Formula & Space group & Case & experimental value & Theory & Remark & Result \\
\hline
orthorhombic Zn$_3$Cd$_2$S$_2$Se$_3$ & Imm2, No. 44 & neutral interstitial zinc, calculated in a cell of 30 atoms & - & DFT-HSE06 & - & theoretical maximum gap around the Fermi energy 0.584 eV; theoretical gap between the highest occupied and lowest unoccupied levels 0.114 eV \\
baddeleyite-type TiO$_2$ & - & - & TiO2 (phase not stated): band gap = 3.0 eV (298 K) & GW (G0W0 from PBE) & - & theoretical maximum gap around the Fermi energy 3.674 eV; theoretical gap between the highest occupied and lowest unoccupied levels 3.674 eV \\
rhombohedral NiCo$_3$BaO$_8$ & R$\bar{3}$m, No. 166 & iridium incorporated on the nickel sublattice, 1-in-4 replacement & - & HISS & doubtful & theoretical maximum gap around the Fermi energy 1.017 eV; theoretical gap between the highest occupied and lowest unoccupied levels 0.830 eV \\
KMgAgSe2 & Cmme & neutral K-on-Ag antisite, 30-atom cell & - & WC & - & theoretical maximum gap around the Fermi energy 1.777 eV; theoretical gap between the highest occupied and lowest unoccupied levels 1.777 eV \\
oxide argyrodite Li$_6$PO$_5$Br & - & neutral oxygen vacancy (6-fold site), calculated in a cell of 52 atoms & - & DFT-HSE06 & - & theoretical maximum gap around the Fermi energy 4.087 eV; theoretical gap between the highest occupied and lowest unoccupied levels 3.220 eV \\
dreyerite (VBiO$_4$) & - & - & - & DFT-PBEsol & - & theoretical maximum gap around the Fermi energy 2.500 eV; theoretical gap between the highest occupied and lowest unoccupied levels 2.500 eV \\
tetragonal Zn$_2$CdMgO$_4$ & I$\bar{4}$2m, No. 121 & neutral cadmium vacancy, calculated in a cell of 32 atoms & - & M08-SO & doubtful: the cell, or its vacuum, may be too small for this result & theoretical maximum gap around the Fermi energy 4.520 eV; theoretical gap between the highest occupied and lowest unoccupied levels 4.520 eV \\
orthorhombic ordered Ba$_{0.75}$Ca$_{0.25}$Te & Cmmm, No. 65 & antimony incorporated on the tellurium sublattice (next to 5 Ba and 1 Ca), 1-in-16 replacement & - & DFT-HSE06 & - & theoretical maximum gap around the Fermi energy 0.943 eV; theoretical gap between the highest occupied and lowest unoccupied levels 0.597 eV; total spin magnetic moment of the cell 1 μB; highest spin moment of any atom 0.554 μB \\
orthorhombic perovskite UNaO$_3$ & - & - & - & DFT-r2SCAN & - & theoretical maximum gap around the Fermi energy 1.662 eV; theoretical gap between the highest occupied and lowest unoccupied levels 1.308 eV \\
orthorhombic Cu$_3$PS$_4$ & Pmn2$_1$, No. 31 & selenium incorporated on the sulfur sublattice (site 1 of 3), 1-in-16 replacement & - & DFT-HSE06 & - & theoretical maximum gap around the Fermi energy 2.149 eV; theoretical gap between the highest occupied and lowest unoccupied levels 2.149 eV \\
tetragonal AlGaAsSb & P$\bar{4}$m2, No. 115 & - & - & DFT-HSE06 & - & theoretical maximum gap around the Fermi energy 1.191 eV; theoretical gap between the highest occupied and lowest unoccupied levels 1.191 eV \\
gamma-GaSe & R3m & Cr substituting for Ga (site 1 of 2), 1 in 14 & undoped GaSe (R3m): band gap = 2.0 eV & r²SCAN+D3(BJ) & - & theoretical maximum gap around the Fermi energy 0.537 eV \\
trigonal Zn$_7$CaO$_8$ & P3m1, No. 156 & lithium incorporated on the zinc sublattice (site 1 of 3), Li doping level: 14.3% & - & r²SCANh & doubtful: the moment doesn't fit the electron count, so bands are partly filled on this k-mesh & theoretical maximum gap around the Fermi energy 2.547 eV; theoretical gap between the highest occupied and lowest unoccupied levels 0.000 eV; total spin magnetic moment of the cell 0.501 μB; highest spin moment of any atom 0.080 μB \\
monoclinic Al$_5$InP$_2$Sb$_4$ & Cm, No. 8 & gallium incorporated on the aluminum sublattice (site 2 of 5), Ga doping level: 10% & - & DFT-HSE06 & - & theoretical maximum gap around the Fermi energy 0.736 eV; theoretical gap between the highest occupied and lowest unoccupied levels 0.736 eV \\
trigonal Sn$_2$HfBa$_3$O$_9$ & P$\bar{3}$m1, No. 164 & indium incorporated on the tin sublattice, 1-in-6 replacement & - & vdW-DF2 & - & theoretical maximum gap around the Fermi energy 2.885 eV; theoretical gap between the highest occupied and lowest unoccupied levels 0.000 eV \\
orthorhombic Cd$_4$BeTe$_5$ & Imm2, No. 44 & neutral tellurium vacancy (next to 2 Be and 2 Cd), calculated in a cell of 30 atoms & - & WC & - & theoretical maximum gap around the Fermi energy 1.102 eV; theoretical gap between the highest occupied and lowest unoccupied levels 1.102 eV \\
rhombohedral ULi$_6$O$_6$ & R$\bar{3}$m, No. 166 & nitrogen incorporated on the oxygen sublattice, 1-in-24 replacement & - & DFT-PBEsol & - & theoretical maximum gap around the Fermi energy 1.521 eV; theoretical gap between the highest occupied and lowest unoccupied levels 0.352 eV \\
tetragonal CoRb$_5$TeO$_2$ & P4/mmm, No. 123 & neutral rubidium vacancy (10-fold site), calculated in a cell of 36 atoms & - & DFT (LDA) & - & theoretical maximum gap around the Fermi energy 0.704 eV; theoretical gap between the highest occupied and lowest unoccupied levels 0.000 eV \\
chalcopyrite GaAgS$_2$ & - & palladium incorporated on the silver sublattice, Pd doping level: 25% & undoped GaAgS2 (chalcopyrite, I-42d): band gap = 2.7 eV (298 K) & DD-RSH-CAM & - & theoretical maximum gap around the Fermi energy 2.560 eV; theoretical gap between the highest occupied and lowest unoccupied levels 2.560 eV; total spin magnetic moment of the cell 1 μB; highest spin moment of any atom 0.743 μB \\
rhombohedral InScRb$_2$Cl$_6$ & R$\bar{3}$, No. 148 & neutral rubidium vacancy, calculated in a cell of 30 atoms & - & DFT-r2SCAN & - & theoretical maximum gap around the Fermi energy 2.031 eV; theoretical gap between the highest occupied and lowest unoccupied levels 0.458 eV \\
Ag2CdSnS2Se2 & Fmm2 & - & - & DFT-HSE06 & - & theoretical maximum gap around the Fermi energy 0.924 eV; theoretical gap between the highest occupied and lowest unoccupied levels 0.924 eV \\
beta-Si$_3$N$_4$ & - & niobium incorporated on the silicon sublattice, Nb doping level: 16.7% & undoped Si3N4 (amorphous): band gap = 5.0 eV (298 K) & r²SCANh & - & theoretical maximum gap around the Fermi energy 1.398 eV; theoretical gap between the highest occupied and lowest unoccupied levels 0.000 eV \\
cubic MnFrF$_3$ & Pm$\bar{3}$m, No. 221 & - & - & DFT-HSE06 & - & theoretical maximum gap around the Fermi energy 5.888 eV; theoretical gap between the highest occupied and lowest unoccupied levels 5.888 eV; highest spin moment of any atom 4.496 μB \\
hexagonal In$_3$PAs$_2$ & P6$_3$mc, No. 186 & - & In3PAs2 (alloy, F-43m): band gap = 0.7 eV (0 K, transmission edge and photoluminescence) & DFT-HSE06 & - & theoretical maximum gap around the Fermi energy 0.703 eV; theoretical gap between the highest occupied and lowest unoccupied levels 0.703 eV \\
orthorhombic Al$_2$SrSe$_4$ & Cccm, No. 66 & indium incorporated on the aluminum sublattice, 1-in-16 replacement & - & M08-SO & - & theoretical maximum gap around the Fermi energy 5.394 eV; theoretical gap between the highest occupied and lowest unoccupied levels 5.394 eV \\
stannite-type HgCu$_2$GeS$_4$ & - & selenium incorporated on the copper sublattice, 1-in-8 replacement & undoped HgCu2GeS4 (high-temperature orthorhombic, Pmn21): band gap = 1.6 eV & DFT-HSE06 & - & theoretical maximum gap around the Fermi energy 0.476 eV; theoretical gap between the highest occupied and lowest unoccupied levels 0.000 eV \\
tetragonal TaCrSr$_2$O$_6$ & I4/m, No. 87 & neutral oxygen vacancy (4-fold site), calculated in a cell of 30 atoms & - & DFT-HSE06 & not the ground state & theoretical maximum gap around the Fermi energy 1.260 eV; theoretical gap between the highest occupied and lowest unoccupied levels 1.260 eV; total spin magnetic moment of the cell 9 μB; highest spin moment of any atom 2.958 μB \\
HgP2 & P43212 & - & - & PBE0 & - & theoretical maximum gap around the Fermi energy 2.502 eV; theoretical gap between the highest occupied and lowest unoccupied levels 2.502 eV \\
CuFeBr3I & P1 & - & - & DFT-r2SCAN & - & theoretical maximum gap around the Fermi energy 0.840 eV; theoretical gap between the highest occupied and lowest unoccupied levels 0.840 eV \\
tetragonal AlIn$_2$PAs$_2$ & I$\bar{4}$m2, No. 119 & tellurium incorporated on the arsenic sublattice, Te doping level: 10% & - & DFT-r2SCAN & - & theoretical maximum gap around the Fermi energy 0.985 eV; theoretical gap between the highest occupied and lowest unoccupied levels 0.000 eV \\
monoclinic OsY$_4$Br$_4$ & C2/c, No. 15 & rhenium incorporated on the osmium sublattice, 1-in-4 replacement & - & DFT-HSE06 & doubtful & theoretical maximum gap around the Fermi energy 0.949 eV; total spin magnetic moment of the cell 1 μB \\
KNaTiF6 & P312 & neutral O interstitial, 27-atom cell & - & vdW-DF3-opt1 & - & theoretical maximum gap around the Fermi energy 3.034 eV; theoretical gap between the highest occupied and lowest unoccupied levels 3.034 eV \\